Computed values

| formula | symmetry | case | experiment | functional | remark | theoretical E_gap [eV] |
|---|---|---|---|---|---|---|
| La3ScLu4S12 | Pm | - | - | HSE06 | - | 3.06 |
| Mg5In4Al | P4/mmm | - | - | HSE06 | - | 0.00 |
| In3SbS6 | P2_1/m | (010) face, slab thickness = 5.8 Å | - | r2SCAN | - | 1.02 |
| Cs2TiBr5I | I4mm | (100) face, slab thickness = 3.8 Å | - | r2SCAN | - | 1.71 |
| BaSn2O3 | Imma | (001) face, slab thickness = 10.3 Å | - | PBEsol | - | 1.04 |
| InAl2PSb2 | Imm2 | - | - | HSE06 | - | 1.57 |
| YNiCu | - | (110) film, about 9 Å thick (on the ordered crystal's own axes), with Ag for the outermost Cu | - | r2SCAN | - | 0.00 |
| MgRuO4 | - | film, in (001) orientation,, film thickness ca. 8 Å, Miller indices {101} in the underlying tetragonal lattice, Se substitution at the outermost O positions | - | HSE06 | doubtful | 0.83 |
| IrPdZnSn | I-4m2 | (100) surface, 10.3 Å film | - | HSE06 | - | 0.00 |
| ScMnPt2 | I4/mmm | (100) face, slab thickness = 4.1 Å | - | HSE06 | - | 0.00 |
| MnCu3Al4 | P4/mmm | (110) face, slab thickness = 10.3 Å | - | HISS | - | 0.00 |
| Ni5Ga4Al | P4/mmm | (110) face, slab thickness = 8.2 Å | - | r2SCAN | - | 0.00 |
| La2NiPtO6 | P2_1/c | (010) face, slab thickness = 8.5 Å | - | HSE12s | - | 0.00 |
| MnBr2 | P63mc | - | MnBr2 (P-3m1): band gap 5.1 eV (film, 2 layers, 1.7 K, scanning tunnelling spectroscopy) | r²SCAN+rVV10 | - | 2.49 |
| TaAu5 | C2/m | (100) face, slab thickness = 17.9 Å | - | HISS | - | 0.00 |
| ZrTaSi | - | film, in (001) orientation,, about 7 Å thick, orientation given in the ordered crystal's axes, with niobium in place of the outermost zirconium | - | HSE03+SOC | - | 0.00 |